## rhombohedral BaTiO3 in R3m, at 16 GPa
PET-OMAD-S (machine-learned potential) results
bulk elastic modulus: 240 GPa
experiment: BaTiO3 (rhombohedral perovskite, R3m): bulk modulus = 124 GPa (175 K, high-pressure neutron powder diffraction)

## cubic Y$_{2}$AgSn in Fm-3m
DFT (PBEsol) results
bulk elastic modulus: 74 GPa

## tetragonal Ag$_{2}$InBSe$_{4}$ in I-4
PET-OMat-S (machine-learned potential) results
bulk elastic modulus: 54 GPa

## Rb3P in P63/mmc
BLYP results
bulk elastic modulus: 12 GPa

## orthorhombic Mo$_{2}$SiC in Imm2
PET-MAD-S 1.6 (machine-learned potential) results
bulk elastic modulus: 281 GPa

## cubic TiNbVW in F-43m
DFT (PBEsol) results
bulk elastic modulus: 196 GPa

## trigonal BaCa$_{2}$Sb$_{2}$ in P-3m1
PET-OMAD-S (machine-learned potential) results
bulk elastic modulus: 31 GPa

## cubic ordered FrCl$_{0.25}$Br$_{0.75}$ in Pm-3m
hybrid DFT (HSE06) results
bulk elastic modulus: 11 GPa